DFT results

With HSE06, we obtain for cubic germania (Pa-3, no. 205) a volume per atom of 8.5 Å^3/atom. In experiments on GeO2 (P42/mnm), the volume is 9.20 Å³/atom (diffraction).
Calculations on monoclinic Pd2Rb3KO4 (Cm, no. 8) with PBEsol yield an E_f of -1.03 eV/atom.
With HSE06, we obtain for orthorhombic GaLuO3 (Imma, no. 74) (lattice parameters set to LuAlO3 values) a calculated minimum direct band gap of 6.241 eV.
With PBEsol, we obtain for Mg2SnGeAs2P2 (C2) a volume per atom of 24.6 Å^3/atom.